{"formula": "triclinic Ni8CrNb15O48", "sg": "P1", "xc": "r2SCAN+U", "remark": "the magnetic order is undecided", "maximum atomic magnetic moment μ_max [μ_B]": 1.70, "magnetisation μ0M [T]": 0.25, "energy by which FM order is favored over the best competing order [meV per magnetic atom]": 0.0}
{"formula": "orthorhombic Rb3VSe4", "sg": "Pnma", "xc": "r2SCAN+rVV10", "volume [Å³/atom]": 33.1}
{"formula": "C40 NbSi2", "case": "Sc at infinite dilution", "xc": "r2SCAN", "enthalpy of solution of Sc substituting for Nb [eV]": -0.98, "enthalpy of solution of Sc substituting for Nb at the solubility limit [eV]": 0.76, "volume change per Sc atom substituting for Nb [Å^3]": 4.0, "binding energy between a vacancy and substitutional scandium on the niobium site [eV]": 0.18}
{"formula": "monoclinic MoFe7As16(1 1 0) surface", "sg": "P2/m", "xc": "r2SCAN", "surface formation energy [J/m²]": 1.31}
{"formula": "orthorhombic Li4TiSe4", "sg": "Pnma", "xc": "HSE06", "calculated band gap Eg [eV]": 3.08}
{"formula": "tetragonal Hg2ZnBeTe4", "sg": "I-42m", "case": "face: (0 0 1)", "xc": "r2SCAN", "A({001})/A_total from the Wulff construction [%]": 4}
{"formula": "V2W10N13", "sg": "Pmm2", "xc": "r2SCAN", "formation enthalpy [eV/atom]": -0.56}
{"formula": "orthorhombic Ge3Ru2O10", "sg": "Cmmm", "xc": "r2SCAN", "mass per unit volume [g/cm³]": 6.51, "E_hull (compound itself excluded from the hull) [meV atom⁻¹]": 37, "E_coh per atom [eV/atom]": 5.04, "electronic density of states at the Fermi level N(EF) [per eV per atom]": 0.18}
{"formula": "monoclinic CuScTi10O22", "sg": "C2/m", "xc": "r2SCAN+U", "formation enthalpy [eV/atom]": -3.20}
{"formula": "monoclinic Rb2WS4", "sg": "P21/m", "xc": "HSE06+D3", "calculated band gap Eg [eV]": 2.91}
{"formula": "monoclinic HgCrO4", "sg": "P21/c", "xc": "r2SCAN+U", "bulk modulus [GPa]": 28}
{"formula": "tetragonal BaMg4Si2", "sg": "P42/mnm", "xc": "r2SCAN", "volume [Å³/atom]": 23.8}
{"formula": "orthorhombic Na2GeSiS4", "sg": "Pmn21", "case": "start: r²SCAN", "xc": "G0W0 from r2SCAN", "smallest direct energy gap from single-shot GW with r²SCAN orbitals and eigenvalues [eV]": 3.74, "ΔEg (direct minus fundamental, G0W0 from r²SCAN) [eV]": 0.15}
{"formula": "monoclinic SbSe2", "sg": "C2/m", "xc": "r2SCAN+rVV10", "bulk modulus [GPa]": 28}
{"formula": "monoclinic Tb2GaAlO6(1 0 0) surface", "sg": "P21/c", "case": "against: GaN", "xc": "r2SCAN", "remark": "4f levels left out", "E_vac − E_VBM (semilocal DFT) [eV]": 6.84, "semilocal electron affinity χ = E_vac − EC [eV]": 0.96}
{"formula": "Sc4V6C9", "sg": "C2/m", "xc": "r2SCAN", "G-modulus [GPa]": 151, "elastic modulus [GPa]": 368}
{"formula": "rhombohedral Pb4PtIr3O14", "sg": "R-3m", "xc": "r2SCAN", "mass per unit volume [g/cm³]": 11.11, "E_hull (compound itself excluded from the hull) [meV atom⁻¹]": -4, "E_coh per atom [eV/atom]": 4.61, "electronic density of states at the Fermi level N(EF) [per eV per atom]": 0.30}
{"formula": "triclinic SrCa2MoO6", "sg": "P-1", "xc": "r2SCANh", "volume [Å³/atom]": 14.4}
{"formula": "rhombohedral Cs3Ga13As10", "sg": "R-3", "xc": "r2SCAN+rVV10", "bulk modulus [GPa]": 56}
{"formula": "TaW3", "sg": "Fm-3m", "xc": "r2SCAN+rVV10", "volume [Å³/atom]": 16.2}
{"formula": "orthorhombic Mg2Ta2Mo3N8(1 3 4) surface", "sg": "Cmcm", "xc": "r2SCAN", "remark": "may be polar", "surface formation energy [J/m²]": 2.62}
{"formula": "monoclinic K5Pt2H2S4O12ICl4", "sg": "Cm", "xc": "r2SCAN", "calculated smallest direct band-gap energy Eg,dir [eV]": 1.00}
{"formula": "PdAlGe2Ir2Te3", "sg": "P21/c", "xc": "r2SCAN+rVV10", "calculated band gap Eg [eV]": 0.61}
{"formula": "trigonal Sc5GeTa18S36", "sg": "P312", "xc": "r2SCAN+rVV10", "bulk modulus [GPa]": 97}
{"formula": "tetragonal Li2SrGeS4", "sg": "I-42m", "xc": "r2SCAN", "volume [Å³/atom]": 21.0, "measured": "volume = 20.73 Å³/atom (293 K, diffraction)"}
{"formula": "orthorhombic Ba3SrAg8Si4S16", "sg": "P222", "xc": "r2SCAN+rVV10", "volume [Å³/atom]": 22.4}
{"formula": "CuBS2", "sg": "I-42d", "xc": "r2SCAN+rVV10", "volume [Å³/atom]": 13.9}
{"formula": "monoclinic Fe6Ga5(1 1 -1) surface", "sg": "C2/m", "xc": "r2SCAN", "surface formation energy [J/m²]": 1.71}
{"formula": "Na3CaTi4Si8O24", "sg": "P2", "xc": "r2SCAN", "mass per unit volume [g/cm³]": 3.42, "E_hull (compound itself excluded from the hull) [meV atom⁻¹]": 19, "E_coh per atom [eV/atom]": 6.22}
{"formula": "triclinic Ag7Hg4AlSn3TcTe8Se8", "sg": "P1", "xc": "r2SCAN+rVV10", "G-modulus [GPa]": 12, "elastic modulus [GPa]": 32}
{"formula": "hexagonal NiMoN2", "sg": "P-6m2", "xc": "r2SCAN", "remark": "the magnetic order is undecided", "maximum atomic magnetic moment μ_max [μ_B]": 0.14, "magnetisation μ0M [T]": 0.11, "magnitude of the spin polarisation P at the Fermi energy [%]": 20, "energy by which FM order is favored over the best competing order [meV per magnetic atom]": 0.3}
{"formula": "orthorhombic SrAl3", "sg": "Cmcm", "xc": "r2SCAN", "volume [Å³/atom]": 24.1}